* CaCdAs (calcium cadmium arsenide) (C2/m, monoclinic): r²SCAN mean electron mass 0.29 electron masses
* bcc silver, at p = 2.5 GPa: GGA-PBEsol volume 16.4 Å³ per atom [experimental value: Ag (Fm-3m) at ambient pressure: volume = 16.87 Å³/atom (diffraction)]
* NaSrSb (sodium strontium antimonide) (P6<sub>3</sub>/mmc, hexagonal), [1-100] axis strained uniaxially by +0.5%: PET-MAD-S 1.6 (machine-learned potential) volume 31.7 Å³ per atom
* IrCo<sub>3</sub>Ag intermetallic (R3m, rhombohedral): GGA-PBEsol spin polarisation near the Fermi level -33.48 %, largest spin moment on one atom 1.682 μB
* CoNi<sub>3</sub>Si<sub>4</sub> (cobalt nickel silicide) (Pmc2<sub>1</sub>, orthorhombic), under biaxial strain of -4.5% in the (001) plane: SevenNet-l3i5 (machine-learned potential) volume 11.7 Å³ per atom
* TaFe<sub>4</sub>Au intermetallic (F-43m, cubic): r²SCAN (remark: doubtful) lowest optical phonon at the zone centre (negative if imaginary) 111.1 cm⁻¹
* Mg<sub>7</sub>Tl intermetallic (P-6m2, hexagonal): SCAN density of states within about 0.2 eV of the Fermi level 0.391 states/eV per atom
* Co<sub>3</sub>Fe<sub>2</sub>RuO<sub>8</sub> (cobalt iron ruthenium oxide) (Cm, monoclinic): r²SCAN largest spin moment on one atom 3.940 μB
* NbW<sub>3</sub>Mo intermetallic (Fmm2, orthorhombic): GGA-PBEsol volume 15.9 Å³ per atom
* CsLi<sub>2</sub>Br<sub>3</sub> (cesium lithium bromide) (P-4m2, tetragonal): DFT-LDA volume 27.0 Å³ per atom
* MgNi<sub>2</sub>O<sub>4</sub> (magnesium nickel oxide) (I4<sub>1</sub>/a, tetragonal), opposite spins on successive (001) layers: DFT-LDA calculated band gap 0.00 eV
* HgCa<sub>2</sub>C<sub>3</sub>N<sub>6</sub> (C2/m, monoclinic): GGA-PBEsol hole mass (harmonic mean over directions) 0.874 m_e
* cubic cesium lead chloride, under biaxial strain of -3% in the (001) plane: PBEsol+D3(BJ) calculated smallest direct gap 1.328 eV
* Ir<sub>5</sub>Sn<sub>2</sub> intermetallic (P4/mmm, tetragonal): MACE-MPA-0 (machine-learned potential) (remark: without LO-TO splitting) top optical phonon 185 cm⁻¹
* Pb<sub>3</sub>HgTe<sub>4</sub> (lead mercury telluride) (P1, triclinic): GFN1-xTB (tight binding) (remark: doubtful) volume 29.5 Å³ per atom
* LaCu intermetallic (P6<sub>3</sub>/mmc, hexagonal): r²SCAN volume 26.2 Å³ per atom